Simulation summary

orthorhombic Sc₆Co₂Pd (space group Immm)
functional: r²SCAN
volume: 19.1 Å³/atom

RbAmPS4 (space group P21/m)
functional: r2SCAN+rVV10
volume: 25.4 Å³/atom

monoclinic Sr₂PbPuO₆ (space group P2₁/c)
functional: r²SCAN
volume: 16.0 Å³/atom

tetragonal Ba₂RhPd₄Sb₃ (space group P4̄m2)
functional: r²SCAN
volume: 23.4 Å³/atom

tetragonal Ti₆CoZn (space group I4/mmm)
functional: r²SCAN
volume: 15.8 Å³/atom

hexagonal Mg₂Co₃Ga (space group P6₃/mmc)
functional: r²SCAN
volume: 13.9 Å³/atom

trigonal ZnV₂O₆ (space group P3̄1m)
functional: r²SCAN
volume: 10.0 Å³/atom
measured: ZnV2O6 (C2): volume 11.07 Å³/atom (diffraction)

monoclinic ordered CoAs₀.₅P₀.₅ (space group P2₁/m)
functional: r²SCAN
volume: 12.3 Å³/atom

rhombohedral Ti₆WIn (space group R3̄m)
functional: r²SCAN
volume: 17.7 Å³/atom

monoclinic AuPuBr₄ (space group C2/c)
functional: r2SCAN+rVV10
volume: 33.5 Å³/atom

orthorhombic CaIrGe₂ (space group Cmcm)
functional: r²SCAN
volume: 20.0 Å³/atom

PdAu3Bi4 (space group Pmm2)
functional: r²SCAN
volume: 23.6 Å³/atom

BaGa2As (space group Cm)
functional: r2SCAN+rVV10
volume: 25.1 Å³/atom

tetragonal TiNiRh₂ (space group P4/mmm)
functional: r²SCAN
volume: 13.1 Å³/atom

KLi2SbCl6 (space group R-3)
functional: r2SCAN+rVV10
volume: 27.1 Å³/atom

monoclinic Fe₂Ni₂Pd₃ (space group C2/m)
functional: r²SCAN
volume: 13.1 Å³/atom